Computed values

cristobalite-like GeSe<sub>2</sub> [I-42d], uniaxial strain ε = -0.8% along [100] by HSE → computed E<sub>gap</sub> 2.14 eV [measured: unstrained GeSe2 (amorphous): optical gap 2.24 eV (298 K, approximate)]
TiVP<sub>4</sub>O<sub>14</sub> [P1] by GGA-PBE → computed E<sub>gap</sub> 0.17 eV
W<sub>3</sub>HfS<sub>8</sub> [P-6m2], (0001) biaxial strain, ε = -3% by r2SCAN+rVV10 → computed E<sub>gap</sub> 0.00 eV
TiHfO<sub>4</sub> [F-43m] by HSE03 → computed E<sub>gap</sub> 5.54 eV [measured: TiHfO4 (orthorhombic, Pbcn): optical gap 3.42 eV (film, annealed, indirect allowed transition, XPS Hf:Ti 0.38:0.62, optical absorption)]
GeSiC<sub>2</sub> [P6<sub>3</sub>mc] by GGA-PBE → computed E<sub>gap</sub> 2.30 eV
Al2CS [R3m], -3% biaxial strain in the (0001) plane by GGA-PBEsol → computed E<sub>gap</sub> 0.50 eV
RbLaAl2Ge2 [Pmm2], on the lattice of CsLaAl2Ge2 by GGA-PBEsol → computed E<sub>gap</sub> 0.00 eV
InAlN<sub>2</sub> [Pmc2<sub>1</sub>] by GGA-PBE → computed E<sub>gap</sub> 1.27 eV [measured: Al0.5In0.5N (alloy, wurtzite, P63mc): optical gap 2.56 eV (film, sputtered on sapphire, degenerate n-type 10^20-10^21 cm-3, Burstein-Moss shifted)]
W<sub>3</sub>MoO<sub>12</sub> [Pmmm] by PBE0@PBE → computed E<sub>gap</sub> 2.56 eV
Zr<sub>3</sub>Si<sub>3</sub>N<sub>8</sub> [R3], (0001) in-plane biaxial strain of +2.4%, no out-of-plane cell relaxation by HSE06@PBE → computed E<sub>gap</sub> 3.75 eV
PbZnSe2 [P3m1] by GGA-PBE → computed E<sub>gap</sub> 0.57 eV
PtNi<sub>7</sub>Si<sub>8</sub> [Cm], at 5 GPa by GGA-PBE → computed E<sub>gap</sub> 0.00 eV
Y<sub>2</sub>HfTiO<sub>7</sub> [C2/m], C2/m-ordered, unlike-pair fraction 100% by WC → computed E<sub>gap</sub> 4.19 eV
Nb<sub>4</sub>CP<sub>3</sub> [Pmmm], at 10 GPa by GGA-PBEsol → computed E<sub>gap</sub> 0.00 eV
Nb<sub>2</sub>AlC [P6<sub>3</sub>/mmc], lattice parameters set to Zr<sub>2</sub>AlC values by GGA-PBEsol → computed E<sub>gap</sub> 0.00 eV [measured: unstrained Nb2AlC (P63/mmc): band gap 0 eV (a metal, no gap)]
inverse perovskite LiSrH3 [Pm-3m] by HSE06@PBE → computed E<sub>gap</sub> 2.87 eV
MoReS4 [P-6m2], on the lattice of MoReSe4 by rVV10 → computed E<sub>gap</sub> 0.00 eV
LaYO<sub>3</sub> [P-3m1], (0001) biaxial strain, ε = +1.6% by HSE06@PBE → computed E<sub>gap</sub> 5.60 eV
MgTe<sub>3</sub> [P-42<sub>1</sub>m], (001) biaxial strain, ε = -1% by HSE06@PBE → computed E<sub>gap</sub> 0.92 eV
NiCoPd [P3m1] by GGA-PBE → computed E<sub>gap</sub> 0.00 eV
VWGe<sub>2</sub>Si<sub>2</sub> [P4/mmm] by GGA-PBEsol → computed E<sub>gap</sub> 0.00 eV
Y<sub>2</sub>GeSiO<sub>7</sub> [Pm] by HSE06@PBE → computed E<sub>gap</sub> 5.96 eV
famatinite Ga<sub>3</sub>AlAs<sub>4</sub>, (100) biaxial strain, ε = +1.5% by r²SCAN → computed E<sub>gap</sub> 1.10 eV [measured: Ga0.75Al0.25As (alloy, F-43m): band gap 1.81 eV (film, 300 K, direct, reflectivity)]
In2GaTe4 [P3m1] by PBE+D3(BJ) → computed E<sub>gap</sub> 0.00 eV